Calculated properties

* aluminum silicide Al4Si in R-3m: r2SCAN net magnetic moment 0.0 μB/atom
* GeSiC2 in P-4m2, (110) surface: r2SCAN surface energy 2.7 J/m2
* tantalum antimonide TaSb in P-6m2: r2SCAN formation energy 0.0 eV/atom
* Ga5Al5BiSb7As2 in P1, (-123) surface: r2SCAN surface energy 0.6 J/m2
* cesium lithium bismuth oxide Cs2LiBiO3 in Pnma, (001) surface: r2SCAN surface energy 0.1 J/m2
* strontium tantalum oxide Sr4Ta3O10 in I4/mmm: r2SCAN shear modulus 77 GPa, Young's modulus 200 GPa
* KTaSb2O6 in Pmm2: r²SCAN with the gap of HSE06, with independent particles film's extinction coefficient k at 193 nm 1.20, film's refractive index n at 193 nm 2.34
* strontium tantalum vanadium oxide Sr4Ta3VO12 in R-3, (10-14) surface: r2SCAN work function 1.5 eV
* FeMnNS in Pna21: r2SCAN volume 15 Å³/atom
* lithium copper aluminum silicide Li2CuAlSi2 in P-4m2: r2SCAN calculated band gap 0.0 eV
* Co-Ni compound CoNi2 in Cmcm: phonons alone in PBEsol, with the spins held in order, at 300 K phonon-limited mean free path of electrons at 300 K 62.8 nm, phonon-limited resistivity at 300 K 2.29 μΩ cm
* CdHgAs2P2 in P41: r2SCAN bulk modulus 55 GPa
* In2TeO5 in P-1: Meep, on r²SCAN+rVV10 with the gap of HSE06 wire-grid extinction ratio at 193 nm 36.4 dB, wire-grid transmittance at 193 nm 28 %
* ZrSiO4 in I41/amd: r2SCAN formation energy -3.4 eV/atom; vs measured: formation enthalpy -486 kcal/mol, or -3.51 eV/atom (zircon, 298 K)
* BeGaHfN3 in Cc: r2SCAN calculated least direct gap 3.37 eV
* Mg3InN3 in P2/m: r2SCAN net magnetic moment 0.0 μB/atom
* manganese iridium selenide MnIr2Se4 in Fd-3m, temperature: 300: r2SCAN share of the heat-carrying phonons' scattering that is by four-phonon collisions at 300 K by the Boltzmann equation in r2SCAN 4.0 %, free path beyond which half of the heat is carried at 300 K by the Boltzmann equation in r2SCAN 191.5 nm
* Pb2SrSeS2 in Immm: r²SCAN+rVV10 formation energy -1.3 eV/atom
* Al2Mg3Si6O18 in Cccm: r²SCAN, of the electrons alone, at long wavelengths birefringence 0.009, refractive index 1.528
* calcium praseodymium cobalt phosphide CaPrCo4P4 in P4/mmm: r2SCAN density 6.11 g/cm³, energy above competing phases 2 meV/atom, states at Fermi level 0.43 per eV per atom
* delafossite copper scandium oxide in R-3m, temperature: 300: r2SCAN lattice thermal conductivity in its best direction at 300 K by the Boltzmann equation in r2SCAN 28.96 W/(m K), mean lattice thermal conductivity with one isotope of each element at 300 K by the Boltzmann equation in r2SCAN 22.79 W/(m K), share of the heat-carrying phonons' scattering that is by four-phonon collisions at 300 K by the Boltzmann equation in r2SCAN 18.3 %, free path beyond which half of the heat is carried at 300 K by the Boltzmann equation in r2SCAN 72.7 nm, lattice thermal conductivity along a at 300 K by the Boltzmann equation in r2SCAN 19.07 W/(m K), lattice thermal conductivity along b at 300 K by the Boltzmann equation in r2SCAN 19.07 W/(m K)
* manganese aluminum silicide Mn3Al2Si4 in I4/mmm: r²SCAN+rVV10 formation energy -0.3 eV/atom
* SiC (silicon carbide) in P63: HSE06 volume 11 Å³/atom; vs measured: SiC (R3m): volume 10.36 Å³/atom (diffraction)
* Ti3Hg2Ca2GeO12 in P21/c: r²SCANh calculated band gap with spin-orbit coupling 3.48 eV, density 6.75 g/cm³, energy above competing phases 50 meV/atom